Si: the Si(001) surface with 1 Hf, 1 N and 1 H added, and 1 Si removed, structure edf215 / r2SCAN / energy relative to the starting structure -1.28 eV
NaYTa2N4 (P2/m) / PBE / magnetization M 0.00 Bohr magnetons per atom
PrBS$_{3}$ (Pna2$_{1}$) / r2SCAN / ρ$_{calc}$ 3.95 g/cm3 / energy above the convex hull of competing phases -38 meV per atom
BaB$_{4}$N$_{4}$Te (P2$_{1}$/m) / r²SCAN+rVV10 / magnetization M 0.00 Bohr magnetons per atom
NV⁻ in strained 3C-SiC (ε = (+1.2, +1.2, 0)%, [¹³C] = 3%, [²⁹Si] = 0.58%) / r²SCAN hyperfine tensors / number of nuclear memories per center 0.493
Al$_{2}$SrSi$_{2}$ (I4/mmm) / r2SCAN / ρ$_{calc}$ 3.08 g/cm3 / crystal binding energy relative to isolated atoms 3.96 eV atom⁻¹ / D(E$_{F}$) 0.143 per eV per atom
Th2As2N (Cmcm) / r2SCAN / magnetization M 0.00 Bohr magnetons per atom
Cu-covered Ir(111) held at 110 °C / VASP (RPBE) / d-band centroid -2.10 eV / energy of the most favorable exchange with the second layer 0.69 eV / atop M–CO stretch frequency 399 cm⁻¹ / CO* coverage 0.007 ML
Zn$_{2}$La (Imma) / r2SCAN / volume per atom 22.0 A^3/atom [expt.: volume = 23.00 Å³/atom (diffraction)]
AuLaBa (P6$_{3}$/mmc) / r²SCAN+rVV10 / magnetization M 0.00 Bohr magnetons per atom
WFeP (Pnma), (011) surface / r2SCAN / vacuum work function 4.31 eV
B3 BeSe / HSE06 / magnetization M 0.00 Bohr magnetons per atom
Pt$_{8}$Sc$_{6}$F$_{3}$ (Pm$\bar{3}$m) / r²SCAN+rVV10 / E$_{form}$ -0.84 eV atom⁻¹
Pb3Br7 (C2/m) / r²SCAN+rVV10 / volume per atom 31.7 A^3/atom
YbGeTe$_{2}$(311) surface (Fd$\bar{3}$m) / r²SCAN+rVV10 (remark: perhaps lowered by a distortion) / surface energy γ 0.61 J/m^2
WCo3 (Pm-3m) / PBE / volume per atom 11.6 A^3/atom [expt.: WCo3 (P63/mmc): volume = 11.69 Å³/atom (diffraction)]